compound	space group	case	experiment	functional	remark	result
MnBi<sub>2</sub>Te<sub>4</sub>	-	atomically thin sheet, two layers, parallel, Te over a deeper Te	-	vdW-DF-cx	-	ionization potential 4.5 eV
Sc<sub>2</sub>AlGaN<sub>4</sub>	P4/mmm	1 + 1 superlattice	-	vdW-DF-cx	doubtful: the gap is so narrow that the bands may be inverted	hole mass (harmonic mean over directions) 0.258 m_e
ThCr2Si2-type BaNi<sub>2</sub>As<sub>2</sub>	-	-	-	r2SCAN	doubtful: it includes the strain energy of another functional's geometry	formation energy -0.7 eV/atom
VSnSe<sub>4</sub>	P-3m1	-	-	r2SCAN+rVV10	-	magnetic moment 0.2 μB/atom
TiVMo<sub>2</sub>N<sub>4</sub>	P-6m2	1 + 1 superlattice	-	PET-OMat-S (machine-learned potential)	-	formation energy -1.0 eV/atom
cadmium dichloride	-	atomically thin sheet, two layers, turned 180°, Cl over a deeper Cl	-	PBE+D3(BJ)	-	ionization potential 8.0 eV
CdInAlS<sub>4</sub>	-	atomically thin sheet, two layers, parallel, S over a deeper S	-	PBE+D3(BJ)	doubtful	ionization potential 5.1 eV
ordered Sn<sub>0.5</sub>Si<sub>0.5</sub>	R-3m	-	-	PBE	-	volume 28 Å³/atom
Heusler Co<sub>2</sub>FeSi	-	-	ordered moment = 2.6 μB (L2_1 full Heusler, for Fe, 300 K, XMCD at L2)	PBE	-	largest spin moment on one atom 2.767 μB
FeCoPd	P3m1	-	-	PET-OMat-S (machine-learned potential)	-	formation energy 0.1 eV/atom
GeSb<sub>2</sub>S<sub>4</sub>	-	atomically thin sheet, two layers, turned 180°, S over Sb	-	rev-vdW-DF2	-	lattice constant a 3.849 Å; mean distance to the nearest neighbour 2.657 Å; height between the outermost atoms 22.79 Å; spacing of the two layers' centres 12.77 Å
ordered AlSe<sub>0.5</sub>S<sub>0.5</sub>	-	atomically thin sheet, two layers, parallel, Se over a hollow	-	r2SCAN+D4	-	ionization potential 6.1 eV
PdAuCu<sub>2</sub>Sn<sub>4</sub>	P2/m	1 + 1 superlattice	-	PBE	-	density of states within about 0.4 eV of the Fermi level 0.385 states/eV per atom
bcc molybdenum	-	-	volume = 15.59 Å³/atom (diffraction)	WC	-	volume 15 Å³/atom
AuAgSn<sub>2</sub>	Pmma	-	-	PBE	doubtful: it includes the strain energy of another functional's geometry	formation energy -0.1 eV/atom
Cr<sub>2</sub>Se<sub>2</sub>Te	-	atomically thin sheet, two layers, parallel, Te over a deeper Se	-	LDA+U	-	magnetic moment 1.2 μB/atom
Mg<sub>3</sub>In<sub>3</sub>Ge<sub>2</sub>	Pm	-	-	RPBE	-	computed band gap 0.0 eV
VCr	P4/nmm	2 + 2 superlattice	-	PBEsol	-	density 7.163 g/cm³; mean distance to the nearest neighbour 2.473 Å; lattice constant a 2.867 Å; lattice constant c 5.805 Å; mean distance from V to its 8 nearest neighbours 2.514 Å; mean distance from Cr to its 8 nearest neighbours 2.473 Å
tungsten(IV) sulfide	-	atomically thin sheet	-	RPBE	-	electron affinity 3.6 eV
HfZrNbNiSi<sub>4</sub>	Pm	1 + 1 superlattice	-	PBEsol	-	density of states within about 0.4 eV of the Fermi level 0.457 states/eV per atom
Sb<sub>3</sub>AlAs<sub>2</sub>P<sub>2</sub>	Pmm2	1 + 1 superlattice	-	PBE	-	density of states within about 0.4 eV of the Fermi level 0.221 states/eV per atom
Pd2SiGe	Pmc21	1 + 1 superlattice	-	PBEsol	-	formation energy -0.6 eV/atom
Y<sub>2</sub>ScInN<sub>4</sub>	R-3m	1 + 1 superlattice	-	PET-MAD-S 1.6 (machine-learned potential)	-	bulk modulus 169 GPa
Pt	Fm-3m	-	volume = 15.09 Å³/atom (diffraction)	PW91	-	volume 16 Å³/atom
zirconium disulphide	-	atomically thin sheet, two layers, turned 180°, S over a deeper S	-	HSEsol	-	computed band gap 1.8 eV
CdZn3SeSTe2	P3m1, trigonal	1 + 1 superlattice	-	LDA	doubtful	shear modulus (Hill average) 19.10 GPa; Young's modulus (Hill average) 51.68 GPa; elastic constant C11 79.55 GPa; elastic constant C12 51.33 GPa; elastic constant C13 37.39 GPa; elastic constant C33 117.9 GPa
In2GaAlAs2P2	Pmm2	3 + 3 superlattice	-	PET-MAD-S 1.6 (machine-learned potential)	-	volume 24 Å³/atom
tetragonal Mg4SSeTe2	P4mm, tetragonal	-	-	PBE	-	formation energy -1.0 eV/atom
La<sub>2</sub>MnCoSi<sub>2</sub>	P-4m2	-	-	PBEsol	-	computed band gap 0.0 eV
In<sub>2</sub>Al<sub>2</sub>P<sub>2</sub>BiSb	Pc	2 + 2 superlattice	-	PBEsol	-	density of states within about 0.4 eV of the Fermi level 0.206 states/eV per atom
Ba<sub>2</sub>Bi	I4/mmm	-	-	WC	-	volume 43 Å³/atom
titanium(IV) selenide	-	atomically thin sheet, two layers, turned 180°, Se over a deeper Se	-	r2SCAN	-	work function 5.4 eV